Calculated properties

orthorhombic bismuth selenochloride (space group Pnma, orthorhombic), external pressure of 4.5 GPa
functional: GGA-PBE
static dielectric constant ε_0: 24.1

cubic aluminum antimonide (space group F-43m, cubic), ε_[111] = -2%, uniaxial
functional: GGA-PBE
remark: doubtful
static dielectric constant ε_0: 13.3
expt.: unstrained AlSb (F-43m): static permittivity = 12.04